DFT results

- VPtPd₂Si₄ (No. 6): PET-OMat-S (machine-learned potential) heat of formation -0.5 eV atom⁻¹
- SiGe₂ (No. 156): DFT (PBEsol) calculated band gap 0.3 eV
- CuCl (Fm-3m): GFN1-xTB (tight binding) (remark: without LO-TO splitting) highest phonon wavenumber at q = 0 (without LO–TO splitting) 161 cm^-1 [expt.: CuCl (F-43m): highest zone-centre phonon 166 cm⁻¹ (4.2 K, inelastic neutron scattering)]
- Li₆SiWO₈ (No. 6): r2SCAN meta-GGA calculated direct band gap 3.689 eV
- Ag2Ni3SbO8 (R-3m), at 8 GPa: DFT (PBEsol) unit-cell parameter a 5.849 angstrom, lattice constant c 15.29 angstrom, mass density 7.054 g/cc, ⟨d_NN⟩ 1.960 angstrom, shortest Ni–X distance (X in the first shell) 1.872 angstrom, longest Ni bond length in the first coordination shell 1.991 angstrom
- Al₅BN₆ (No. 156): r2SCAN meta-GGA conduction-band effective mass 0.36 m_0
- RbCuAlN₂ (No. 115), +1.5% (001) biaxial strain: DFT (PBEsol) cell volume per atom 17 Å^3/atom
- BST 50/50 (No. 225), [110]–[001] shear strain: +4.5%: DFT (PBE) directionally averaged hole effective mass (harmonic mean) 1.233 m_0, strain energy 9.240 meV/atom, shearing stress 5.198 GPa
- TlAlPAs (No. 156): SevenNet-0 (machine-learned potential) wavenumber of the lowest-lying optical phonon at the Brillouin zone centre (negative if imaginary) 19.65 cm^-1
- Mo₂SeS₃, sheet, uniaxial Δa/a_0 = +1.6%, with a the shortest lattice vector: r2SCAN meta-GGA electron affinity (EA) 4.2 eV
- CdZnO₂ (No. 115): DFT (PBE) cell volume per atom 14 Å^3/atom
- CuCo₂Ni (No. 187): DFT (PBEsol) calculated band gap 0.0 eV
- barium ferroniobate (No. 123), initial space group Amm2: MACE-MPA-0 (machine-learned potential) cell volume per atom 14 Å^3/atom
- lead monoselenide (No. 221): r2SCAN meta-GGA (remark: doubtful) near-Fermi-level density of states (DOS, window half-width ≈ 0.4 eV) 0.285 states/eV per atom
- SnHgTeSe, sheet, +1.5% uniaxial strain in its plane, at right angles to a shortest lattice vector, other dimensions held: DFT-LDA (remark: doubtful: the k-mesh, or the interpolation on it, may be too coarse) near-Fermi-level density of states (DOS, window half-width ≈ 0.2 eV) 0.369 states/eV per atom
- Sn₃SiO₈ (No. 12), using the Ge₃SiO₈ cell parameters: HSE06 hybrid DFT calculated direct band gap 5.393 eV
- PtNiSi₂ (No. 26), +3% (100) biaxial strain: SevenNet-l3i5 (machine-learned potential) strain energy 12.92 meV/atom, half-trace of the in-plane stress tensor (compression negative) 4.838 GPa
- Nb2O5 (I4/mmm), at 2 GPa: LAK calculated direct band gap 1.603 eV [expt.: Nb2O5 (orthorhombic, Pbam) at ambient pressure: band gap 3.5 eV]
- Na₂TaNbO₆ (No. 146): DFT (PBEsol) (remark: doubtful: it includes the strain energy of another functional's geometry) heat of formation -2.7 eV atom⁻¹
- alpha-gallium sesquioxide (No. 167), under 6 GPa pressure: DFT (PBEsol) unit-cell parameter a 4.960 angstrom, lattice constant c 13.29 angstrom, mass density 6.593 g/cc, ⟨d_NN⟩ 1.913 angstrom, shortest O–X distance (X in the first shell) 1.913 angstrom, longest O bond length in the first coordination shell 2.059 angstrom [expt.: Ga2O3 (alpha, R-3c) at ambient pressure: density 6.44 g/cm³; Ga2O3 (corundum, R-3c) at ambient pressure: a = 4.982, c = 13.439 Å]
- Fe₂CoPtNi₄ (No. 47), [100]–[010] shear strain: +0.75%: LAK total magnetic moment per atom 1.4 μB/atom
- CsLuMn2O6 (P-6m2): MACE-MPA-0 (machine-learned potential) cell volume per atom 13 Å^3/atom
- FeNiBi2 (Cmmm): MACE-MPA-0 (machine-learned potential) K_0 79 GPa
- W₄S₃Se₅ (No. 156): GFN1-xTB (tight binding) calculated direct band gap 1.566 eV